First-principles data

[DFT (PBEsol)] monoclinic GaAlO3 (space group C2/m), In substituting for Ga, 1 in 6: lattice constant a = 12.23 Å, lattice constant b = 3.030 Å, lattice constant c = 5.749 Å, mean distance from the doped site to its 6 nearest neighbours = 2.147 Å, change in volume per atom = 2.727 %
[DFT (PBEsol)] HfO₈Ti₂W (space group Pmm2): lattice constant a = 3.963 Å, lattice constant b = 6.403 Å, lattice constant c = 8.167 Å
[DFT (r2SCAN)] AsGa₂In₂P₃ (space group Cmm2), Sb_As, 1/4 substitution: lattice constant a = 8.100 Å, lattice constant b = 8.136 Å, lattice constant c = 5.797 Å, mean distance from the doped site to its 4 nearest neighbours = 2.662 Å, change in volume per atom = 1.488 %
[DFT (PBEsol)] CoCuSi2 (space group Pmn21): lattice constant a = 3.408 Å, lattice constant b = 5.114 Å, lattice constant c = 5.562 Å, density = 6.120 g/cm³, mean distance to the nearest neighbour = 2.271 Å, shortest distance between two atoms = 2.259 Å
[DFT (PBEsol)] Cd₂SSe (space group P1), P_S (site 1 of 3), 1/6 substitution: lattice constant a = 4.206 Å, lattice constant b = 7.276 Å, lattice constant c = 11.17 Å, mean distance from the doped site to its 4 nearest neighbours = 2.496 Å, change in volume per atom = -0.104 %
[DFT (PBE)] Mg₄O₇Zn₃ (space group R3m): lattice constant a = 3.033 Å, lattice constant c = 51.91 Å
[DFT (PBEsol)] Li2SnWO6 (space group R3): lattice constant a = 5.139 Å, lattice constant c = 13.70 Å
[DFT (r2SCAN)] C₃HfSi₂ (space group Cmc2₁): lattice constant a = 9.910 Å, lattice constant b = 5.706 Å, lattice constant c = 5.004 Å, density = 6.355 g/cm³, mean distance to the nearest neighbour = 1.928 Å, shortest distance between two atoms = 1.866 Å
[DFT (PBE)] AgSnSe₂ (silver tin diselenide) (space group R3̄m): lattice constant a = 4.068 Å, lattice constant c = 19.75 Å
[DFT (PBE)] InN₂Sc (space group R3̄m), Zn_In, 1/8 substitution: lattice constant a = 3.256 Å, lattice constant c = 31.65 Å, mean distance from the doped site to its 6 nearest neighbours = 2.322 Å, change in volume per atom = -1.104 %
[DFT (PBEsol)] ClNZn₂ (space group Pna2₁): lattice constant a = 6.094 Å, lattice constant b = 7.253 Å, lattice constant c = 5.882 Å, density = 4.604 g/cm³, mean distance to the nearest neighbour = 2.029 Å, shortest distance between two atoms = 1.869 Å [observed: a = 6.137, b = 7.394, c = 5.94 Å (293 K, X-ray diffraction, on the paper's own axes)]
[DFT (r2SCAN)] SSeSn₃Te (space group P3m1): lattice constant a = 4.275 Å, lattice constant c = 10.80 Å, density = 5.779 g/cm³, mean distance to the nearest neighbour = 2.900 Å, shortest distance between two atoms = 2.799 Å
[DFT (PBE)] B33 NiZr: lattice constant a = 3.310 Å, lattice constant b = 9.988 Å, lattice constant c = 4.066 Å, density = 7.409 g/cm³, mean distance to the nearest neighbour = 2.652 Å, shortest distance between two atoms = 2.625 Å [observed: a = 3.268, b = 9.937, c = 4.101 Å (diffraction, on the paper's own axes)]
[DFT (PBEsol)] TaWCo6 (space group P-6m2): lattice constant a = 5.071 Å, lattice constant c = 4.069 Å
[PBE+D3(BJ)] SnO (tin monoxide) (space group Pmn2₁): lattice constant a = 3.347 Å, lattice constant b = 5.717 Å, lattice constant c = 3.910 Å
[DFT (PBEsol)] AsIn₂Sb (space group P4̄m2): lattice constant a = 4.453 Å, lattice constant c = 6.316 Å, density = 5.654 g/cm³, mean distance to the nearest neighbour = 2.700 Å, mean distance from In to its 4 nearest neighbours = 2.731 Å
[r2SCAN+D3(BJ)] HfSe₃TaTe (space group Pm): lattice constant a = 6.343 Å, lattice constant b = 3.648 Å, lattice constant c = 12.77 Å
[DFT (PBE)] Al₂LaO₆Y (space group R32), Ba_La, 1/4 substitution: lattice constant a = 5.383 Å, lattice constant c = 13.06 Å, mean distance from the doped site to its 3 nearest neighbours = 2.561 Å, change in volume per atom = 1.243 %
[DFT (PBEsol)] cesium hexaiodostannate double perovskite, Ga_Sn, 1/4 substitution: lattice constant a = 11.47 Å, mean distance from the doped site to its 6 nearest neighbours = 2.781 Å, change in volume per atom = -1.881 %
[DFT (LDA)] zincblende gallium antimonide: lattice constant a = 6.056 Å, density = 5.727 g/cm³, mean distance to the nearest neighbour = 2.622 Å, mean distance from Ga to its 4 nearest neighbours = 2.622 Å [observed: a = 6.12 Å (zincblende, 293 K), density = 5.619 g/cm³ (sphalerite)]
[DFT (r2SCAN)] CdHg4S5 (space group Imm2), As substituting for S (next to 2 Cd and 2 Hg), 10% As: lattice constant a = 4.219 Å, lattice constant b = 21.18 Å, lattice constant c = 5.865 Å, mean distance from the doped site to its 4 nearest neighbours = 2.565 Å, change in volume per atom = 0.692 %
[DFT (PBEsol)] Si₇Sn (space group Cmm2): lattice constant a = 3.927 Å, lattice constant b = 9.507 Å, lattice constant c = 9.779 Å, density = 2.868 g/cm³, mean distance to the nearest neighbour = 2.383 Å, shortest distance between two atoms other than H = 2.348 Å
[DFT (PBEsol)] Fe₂Ni (space group C2/m): lattice constant a = 12.93 Å, lattice constant b = 2.447 Å, lattice constant c = 4.339 Å, density = 8.688 g/cm³, mean distance to the nearest neighbour = 2.447 Å, β of the conventional cell = 108.4 °
[DFT (PBE)] zincblende zinc oxide: lattice constant a = 4.618 Å, density = 5.488 g/cm³, mean distance to the nearest neighbour = 2.000 Å, mean distance from Zn to its 4 nearest neighbours = 2.000 Å [observed: a = 4.47 Å (zinc-blende); ZnO (P63mc): density = 5.66 g/cm³ (300 K)]
[DFT (PBEsol)] Cu2ZnSnS4 (space group I-4), Ga substituting for Zn, 1 in 4: lattice constant a = 5.400 Å, lattice constant c = 10.78 Å, change in volume per atom = 1.083 %
[DFT (r2SCAN)] BC₃Nb₆ (space group C2): lattice constant a = 8.818 Å, lattice constant b = 8.596 Å, lattice constant c = 3.226 Å
[DFT (PBE)] GeSiO4 (space group Cmmm): lattice constant a = 6.131 Å, lattice constant b = 6.206 Å, lattice constant c = 2.799 Å, density = 5.136 g/cm³, mean distance to the nearest neighbour = 1.824 Å, shortest distance between two atoms = 1.809 Å
[DFT (PBEsol)] N₃TaTiZr (space group P3m1), W_Ta, 1/4 substitution: lattice constant a = 3.082 Å, lattice constant c = 7.634 Å, mean distance from the doped site to its 6 nearest neighbours = 2.192 Å, change in volume per atom = -0.260 %
[DFT (PBE)] layered hexagonal aluminum nitride (space group P6₃/mmc), Ga_Al, 1/16 substitution: lattice constant a = 3.313 Å, lattice constant c = 4.226 Å, mean distance from the doped site to its 5 nearest neighbours = 2.038 Å, change in volume per atom = 0.999 %
[DFT (PBEsol)] Bi₂GaO₆Sc (space group R3), Cd_Bi (site 1 of 2), 1/8 substitution: lattice constant a = 5.579 Å, lattice constant c = 14.01 Å, mean distance from the doped site to its 6 nearest neighbours = 2.407 Å, change in volume per atom = -1.359 %
[DFT (PBE)] Al₃B₂GaP₆ (space group Cm), Sn_Al (site 2 of 3), 1/9 substitution: lattice constant a = 13.71 Å, lattice constant b = 3.657 Å, lattice constant c = 8.775 Å, mean distance from the doped site to its 4 nearest neighbours = 2.482 Å, change in volume per atom = 1.325 %
[DFT (PBEsol)] Ga3Te4 (space group I41/amd), Ge substituting for Ga (6-fold site), 1 in 12: lattice constant a = 8.260 Å, lattice constant c = 11.61 Å, mean distance from the doped site to its 6 nearest neighbours = 2.891 Å, change in volume per atom = 0.465 %